1. HfPbK<sub>2</sub>Te<sub>4</sub> (P2/m, no. 10), under 0.5 GPa pressure: PBEsol (remark: without LO-TO splitting) highest phonon wavenumber at q = 0 (without LO–TO splitting) 154 cm⁻¹
2. Zn<sub>2</sub>Ni<sub>3</sub>Y (P6/mmm, no. 191): HSE06 mean density of states in a window of roughly ±0.2 eV centred on E<sub>F</sub> 0.418 states/eV per atom
3. AlSnKF<sub>6</sub> (P1, no. 1): PET-MAD-S 1.6+D3(BJ) (machine-learned potential) (remark: doubtful) bulk modulus B 28 GPa
4. RuGe<sub>2</sub> (C2/m, no. 12), under 20 GPa pressure: optB88-vdW calculated VBM–CBM gap 0.0 eV
5. Zn<sub>2</sub>PdTi (F-43m, no. 216): PBEsol bulk modulus B 146 GPa
6. Sr<sub>2</sub>NI (strontium nitride iodide) (P6<sub>3</sub>/mmc, no. 194), under 0.5 GPa pressure: HSE06 calculated min. direct gap 3.000 eV
7. NiRh<sub>2</sub> (Immm, no. 71): r2SCAN transverse elastic wave velocity in the polycrystal 3.263 km s⁻¹, Debye temperature from elastic constants 464.4 K
8. Hf2SiPTe2 (P-4m2): HSE06+D3(BJ) calculated VBM–CBM gap 0.0 eV
9. InCu<sub>2</sub>Sn<sub>3</sub> (P-6m2, no. 187): HSE03 calculated VBM–CBM gap 0.0 eV
10. SnTaSSe<sub>3</sub> (P3m1, no. 156): r²SCAN+rVV10 softest optical mode frequency at q = 0 (negative if unstable) -35.65 cm⁻¹
11. Ta2NbSi2 (P4/mbm): HSE06 (remark: without LO-TO splitting) highest phonon wavenumber at q = 0 (without LO–TO splitting) 480 cm⁻¹
12. Mg<sub>4</sub>Si<sub>3</sub>GeN<sub>8</sub> (P1, no. 1): r2SCAN longest Si bond length in the first coordination shell 1.766 Å
13. grossite (monocalcium dialuminate): r²SCAN+D4 static relative permittivity 9; vs expt.: static permittivity = 8.45 (powder, microwave dielectric measurement)
14. Zn<sub>2</sub>MgO<sub>3</sub> (Imm2, no. 44): HSE06 calculated VBM–CBM gap 3.2 eV; vs expt.: Zn2MgO3 (alloy, P63mc): band gap = 3.99 eV (film, optical transmission)
15. SrGe5Te6 (C2/m): r2SCAN enthalpy of formation -0.3 eV per atom
16. Si<sub>3</sub>GeS<sub>4</sub>Se<sub>4</sub> (P1, no. 1): rVV10 enthalpy of formation -0.5 eV per atom
17. 3R-tantalum disulphide (R3m, no. 160), ε_[0001] = -3%, uniaxial: HSE06+D3(BJ) mean density of states in a window of roughly ±0.2 eV centred on E<sub>F</sub> 0.586 states/eV per atom, ⟨v<sub>F</sub>⟩ 3.540 10⁵ m/s, energy difference ΔE with respect to the unstrained lattice 4.822 meV atom⁻¹, axial stress under uniaxial loading (tensile positive) -2.942 GPa
18. SnMgAsSb (R3m, no. 160): PBEsol softest optical mode frequency at q = 0 (negative if unstable) 42.58 cm⁻¹
19. WZnF<sub>6</sub> (R-3, no. 148): PBEsol softest optical mode frequency at q = 0 (negative if unstable) 110.0 cm⁻¹
20. Pb3STeSe (Cmcm): DD-r²SCANH+SOC (remark: doubtful: the gap is so narrow that the bands may be crossed or inverted) calculated VBM–CBM gap 0.1 eV
21. Al<sub>5</sub>P<sub>2</sub>AsN<sub>2</sub> (I-4m2, no. 119): HSE06 ρ 3.111 g cm⁻³, ⟨d<sub>NN</sub>⟩ 2.159 Å, lattice parameter a 3.631 Å, c 24.27 Å, average nearest-neighbor distance at the 4-coordinate N site 1.993 Å
22. niobium gallium carbide MAX phase, (0001) in-plane biaxial strain of +0.75%: HISS mean atomic volume 14 Å³/atom
23. CuAgTi (I4mm, no. 107): BEEF-vdW enthalpy of formation 0.1 eV per atom
24. ZnMgGe<sub>2</sub>As<sub>4</sub> (Pc, no. 7): optB88-vdW (remark: doubtful: it includes the strain energy of another functional's geometry) enthalpy of formation -0.2 eV per atom
25. Cu<sub>3</sub>ZrS<sub>4</sub> (P-43m, no. 215): HSE12s+SOC mean atomic volume 23 Å³/atom
26. In<sub>2</sub>GaAsBi<sub>2</sub> (Cm, no. 8), lattice fixed to that of In<sub>2</sub>GaAsSb<sub>2</sub>: PBEsol calculated VBM–CBM gap 0.0 eV
27. NiAs-type PtSn (P63/mmc), -1.5% biaxial strain in the (0001) plane: SG4 mean density of states in a window of roughly ±0.2 eV centred on E<sub>F</sub> 0.356 states/eV per atom, ⟨v<sub>F</sub>⟩ 9.780 10⁵ m/s, energy difference ΔE with respect to the unstrained lattice 7.813 meV atom⁻¹, average in-plane stress (tensile positive) -4.268 GPa
28. AgIn2PS2 (I-4m2): PBEsol on HSE06 bands with spin–orbit coupling electron mobility averaged over all directions at room temperature 865.4 cm²/(V s), μ<sub>e</sub>,ab (300 K) 871.0 cm²/(V s), electron mobility μ<sub>e</sub> in the c direction at room temperature 854.3 cm²/(V s), p-type carrier mobility at room temperature (orientational average) 55.57 cm²/(V s), μ<sub>h</sub> in the basal plane at room temperature 57.26 cm²/(V s), hole mobility parallel to c at room temperature 52.18 cm²/(V s)
29. fluorite-type SrCl2 (Fm-3m), -4.5% biaxial strain in the (001) plane, other dimensions held: HSE06@PBE calculated VBM–CBM gap 6.6 eV; vs expt.: unstrained SrCl2 (Fm-3m): band gap = 7.5 eV (Cl K and L2)
30. Ir<sub>2</sub>CaAs<sub>2</sub> (I4/mmm, no. 139), lattice fixed to that of SrIr<sub>2</sub>As<sub>2</sub>: PET-MAD-S 1.6 (machine-learned potential) (remark: without LO-TO splitting) highest phonon wavenumber at q = 0 (without LO–TO splitting) 249 cm⁻¹
31. AlIn<sub>2</sub>Ti<sub>3</sub> (P4/mmm, no. 123), lattice fixed to that of Sc<sub>3</sub>In<sub>2</sub>Al: HSEsol calculated VBM–CBM gap 0.0 eV
32. BaPdSi3 (I4mm): WC enthalpy of formation -0.6 eV per atom